Computed values

orthorhombic Fe2PdAl2B2 (Cmmm), biaxial ε_∥ = -0.8%, (001) plane | HISS | magnetization M: 0.6 Bohr magnetons per atom
tetragonal Y2Co3RuGe4 (P-4m2) | DFT-PBEsol | Debye characteristic temperature from elastic data: 379.9 K
orthorhombic Ag5Sn (Amm2) | rMS-RPBEl | electronic DOS in a window of about ±0.2 eV centered on the Fermi energy: 0.275 states/eV per atom
monoclinic AlIn3S4 (Cc) | DFT-HSE06 (remark: doubtful: it includes the strain energy of another functional's geometry) | E − E(Pm ordering): -8.420 meV per atom
tetragonal NaMnSb2 (P4/nmm) | DFT-PBEsol | magnetization M: 0.0 Bohr magnetons per atom
SrCuO2 (Cmcm), -2% uniaxial strain along [010] | DFT-HSE06 (remark: doubtful) | calculated band gap E_g: 0.4 eV [measured: unstrained SrCuO2 (Cmcm): band gap 1.42 eV (single crystal, 300 K, polarized absorption)]
monoclinic ZnPb2S2Se (C2) | DFT-PBEsol | min. optical phonon freq. at Γ (imag. as negative): 46.03 cm⁻¹
rhombohedral Nb4Mo (R-3m) | DFT-PBEsol (remark: without LO-TO splitting) | highest phonon wavenumber at q = 0 (without LO–TO splitting): 224 cm⁻¹
Hf2Ti2SnS10 (C2/m), +2.4% biaxial strain in the (100) plane | PET-MAD-S 1.6+D3(BJ) (machine-learned potential) | total energy per atom referenced to zero strain: 6.726 meV per atom | mean in-plane stress (negative in compression): 2.000 GPa
orthorhombic Ga5Al3P8 (Amm2) | DFT-PBEsol | volume per atom: 20 Å3/atom
tetragonal SrHfO3 (I4/mcm), at a pressure of 3 GPa | DFT-PBEsol | volume per atom: 13 Å3/atom
monoclinic Ba3Sr3SnPb2Ge3 (C2) | SevenNet-0 (machine-learned potential) | heat of formation: -0.6 eV per atom
tetragonal La3SnN2 (I4/mmm), at a pressure of 2 GPa | BEEF-vdW | electronic DOS in a window of about ±0.2 eV centered on the Fermi energy: 0.569 states/eV per atom
triclinic C6H8Al2O4 (P-1) | HSE06+D3(BJ) | calculated minimum direct band gap: 4.403 eV
trigonal In3Ga4BSb8 (P3m1), uniaxially strained by +2.4% along [11-20] | DFT-PBEsol | volume per atom: 30 Å3/atom
Hf5Fe4Ga (P4/mmm) | DFT-PBEsol (remark: doubtful) | degree of spin polarisation around E_F: 49.01 %